| Formula | Space group | System | Theory | Remark | V/N [Å^3/atom] | lab value |
|---|---|---|---|---|---|---|
| NbP | Fm-3m | - | DFT (PBE) | - | 16.3 | - |
| YGa₃Te₄ | I422 | - | DFT (PBE) | - | 27.1 | - |
| SrVBi₂ | I4/mmm | biaxially strained by -0.5% in the (001) plane | SevenNet-0 (machine-learned potential) | - | 29.8 | - |
| PdAuSn2 | P-3m1 | +2% uniaxial strain along [0001] | CHGNet 0.3.0 (machine-learned potential) | - | 22.1 | - |
| Hf₃ZrO₈ | Amm2 | - | r2SCAN+rVV10 | - | 11.0 | - |
| LiAsNF | R3m | - | SevenNet-0+D3(BJ) (machine-learned potential) | doubtful: it relaxed to a cell whose proportions differ from the given one's by over 8% | 13.8 | - |
| W2MoS6 | P3m1 | -1.5% biaxial strain in the (0001) plane | GFN1-xTB (tight binding) | doubtful: it relaxed to a cell whose proportions differ from the given one's by over 8% | 16.6 | - |
| WMo | Cmmm | - | DFT (PBEsol) | - | 15.6 | - |
| Pb6S5Se | C2/m | at 4 GPa | DFT (PBE) | - | 25.7 | - |
| HfZrTi4N6 | C2/m | +1.6% uniaxial strain along [001] | DFT (PBEsol) | - | 10.2 | - |
| In₂AsAlN₄ | I4̄2m | - | DFT (PBE) | - | 14.4 | - |
| Al3Sn | I4/mmm | - | DFT (r2SCAN) | doubtful: it relaxed to a cell whose proportions differ from the given one's by over 8% | 18.8 | - |
| BaCaHf2O6 | Pmm2 | - | SevenNet-0 (machine-learned potential) | - | 14.5 | - |
| LaRu₃Si₂ | P6/mmm | at 12 GPa | CHGNet 0.3.0 (machine-learned potential) | - | 15.9 | LaRu3Si2 (P63/m) at ambient pressure: volume 16.55 Å³/atom (diffraction) |
| PbS | P6₃/mmc | - | DFT (PBEsol) | - | 32.1 | PbS (Fm-3m): volume 26.06 Å³/atom (250 K, diffraction) |
| SrCd₂S₃ | Cmmm | - | AM05 | - | 25.4 | - |